{"compound": "gallium phosphide", "system": "(001) biaxial strain, ε = -1%", "method": "HSE06@PBE", "calculated E_g^dir [eV]": 2.521, "measured": "unstrained GaP (zincblende, F-43m): smallest direct gap = 2.78 eV (300 K)"}
{"compound": "NaNbSeS", "space_group": "P-6m2", "method": "LDA", "calculated E_g^dir [eV]": 0.910}
{"compound": "Cs2AuInBr6", "space_group": "I4/mmm", "method": "PBE", "calculated E_g^dir [eV]": 1.441}
{"compound": "ordered MoS1.5Se0.5", "space_group": "P3m1", "method": "GW (G0W0@PBE)", "calculated E_g^dir [eV]": 1.741}
{"compound": "gamma-silicon nitride", "system": "(001) biaxial strain, ε = -0.5%", "method": "HSE06@PBE", "calculated E_g^dir [eV]": 4.658, "measured": "unstrained Si3N4 (c (cubic), Fd-3m): band gap = 4.8 eV"}
{"compound": "ilmenite-type magnesium metagermanate", "method": "PBE", "calculated E_g^dir [eV]": 3.810, "measured": "MgGeO3 (Pbca): optical gap = 5.68 eV (polycrystal, 295 K, diffuse reflectance)"}
{"compound": "Sc2InBiO6", "space_group": "Cm", "method": "PBEsol", "calculated E_g^dir [eV]": 2.793}
{"compound": "CdB2HfO6", "space_group": "R-3", "system": "at 6 GPa", "method": "PBE", "calculated E_g^dir [eV]": 4.903}
{"compound": "Sr2ZrPbO6", "space_group": "Amm2", "system": "in the Sr2ZrTiO6 lattice", "method": "PBE0", "calculated E_g^dir [eV]": 4.687}
{"compound": "alpha-mercurous molybdate", "space_group": "C2/c", "method": "rev-vdW-DF2", "calculated E_g^dir [eV]": 1.704}
{"compound": "Pb3MgS4", "space_group": "R-3m", "method": "PBEsol", "calculated E_g^dir [eV]": 0.509}
{"compound": "CdIn2Se4", "space_group": "P-42m", "system": "+4.5% shear strain between [110] and [001]", "method": "LDA", "calculated E_g^dir [eV]": 0.717, "measured": "unstrained CdIn2Se4 (α, P-42m): smallest direct gap = 1.73 eV (absorption edge)"}
{"compound": "K3TaNb2O9", "space_group": "Cm", "system": "(100)-plane biaxial strain: +2%, cell clamped out of plane", "method": "HSE06@PBE", "calculated E_g^dir [eV]": 4.552}
{"compound": "rutile hafnium oxide", "system": "pressure: 6 GPa", "method": "GW (G0W0@PBE)", "calculated E_g^dir [eV]": 5.554, "measured": "HfO2 (phase not stated) at ambient pressure: smallest direct gap = 5.9 eV"}
{"compound": "zinc silicon nitride", "space_group": "P3m1", "system": "pressure: 3 GPa", "method": "GW (G0W0@PBE)", "calculated E_g^dir [eV]": 1.861}
{"compound": "ordered Ge0.25Si0.75O2", "space_group": "C2/m", "system": "(100) biaxial strain, ε = -1%", "method": "WC", "calculated E_g^dir [eV]": 3.889}
{"compound": "In2GaAl3N6", "space_group": "P31m", "system": "+2.4% uniaxial strain along [0001]", "method": "HSE06@PBE", "calculated E_g^dir [eV]": 2.314}
{"compound": "W3S4Se2", "system": "sheet", "method": "HSE06", "calculated E_g^dir [eV]": 2.419}
{"compound": "ScBiO2Te", "space_group": "I4mm", "system": "(110)-plane biaxial strain: -3%, cell clamped out of plane", "method": "GW (G0W0@PBE)", "calculated E_g^dir [eV]": 2.540}
{"compound": "ordered PbMgS1.75Se0.25", "space_group": "Cm", "system": "(100) biaxial strain, ε = +0.5%", "method": "PBEsol", "calculated E_g^dir [eV]": 1.626}
{"compound": "ZrSi2O6", "space_group": "C222", "method": "HSE06@PBE", "calculated E_g^dir [eV]": 7.006}
{"compound": "ordered MgS0.875Se0.125", "space_group": "P3m1", "system": "+1% strain along [0001], no Poisson relaxation", "method": "r2SCAN", "calculated E_g^dir [eV]": 3.362}
{"compound": "RbKMg2F6", "space_group": "P4/mmm", "system": "-2.4% biaxial strain in the (001) plane", "method": "PBEsol", "calculated E_g^dir [eV]": 7.616}
{"compound": "InAlO3", "space_group": "R3", "method": "HSE06@PBE", "calculated E_g^dir [eV]": 3.956}